DFT results

SevenNet-l3i5 (machine-learned potential) gives magnesium copper phosphide (MgCuP) (Pnma, no. 62) (shear strain of +1.8% between the [001] and [010] directions) an energy difference ΔE with respect to the unstrained lattice of 0.496 meV/atom and a shearing stress of 0.593 GPa.
MACE-MPA-0 (machine-learned potential) predicts that AlB3P4 (Amm2, no. 38) (remark: doubtful: it includes the strain energy of another functional's geometry) has an enthalpy of formation of 0.19 eV per atom.
PBE+D3(BJ) predicts that titanium platinum telluride (TiPtTe4) (P2/m, no. 10) (external pressure of 2 GPa) has a D(E) averaged from about 0.2 eV below to about 0.2 eV above EF of 0.581 states/eV per atom, a spin polarization near the Fermi level of 15.51 % and a largest local magnetic moment (spin contribution) of 0.154 Bohr magnetons.
PBEsol predicts that rock-salt cesium fluoride (Fm-3m, no. 225) (external pressure of 2 GPa) has a V/N of 24.8 Å3/atom. Measurements on CsF (Fm-3m) at ambient pressure find a volume of 27.11 Å³/atom (diffraction).
r2SCAN predicts that silver manganese vanadium fluoride (Ag2MnV2F14) (C2/m, no. 12) has a largest local magnetic moment (spin contribution) of 4.490 Bohr magnetons.
PBE predicts that high quartz (silica) (uniaxial ε_[1-100] = -4.5%, ε⊥ = 0) has an effective mass of electrons of 0.65 m₀. Measurements on SiO2 (amorphous) find an electron mass of 0.5 m_e (film, tunnelling effective mass, thermally grown thin oxide, Fowler-Nordheim tunnelling).
revPBE predicts that VN (Fm-3m) (at 10 GPa) has a D(E) averaged from about 0.2 eV below to about 0.2 eV above EF of 0.860 states/eV per atom and a Fermi velocity averaged over the Fermi surface of 4.308 10⁵ m/s.
PBEsol predicts that ordered ZnS0.5Se0.25Te0.25 (Pmm2, no. 25) (biaxial ε∥ = -3%, (010) plane) (remark: without LO-TO splitting) has a maximum zone-center phonon frequency (no LO-TO splitting) of 317 cm-1.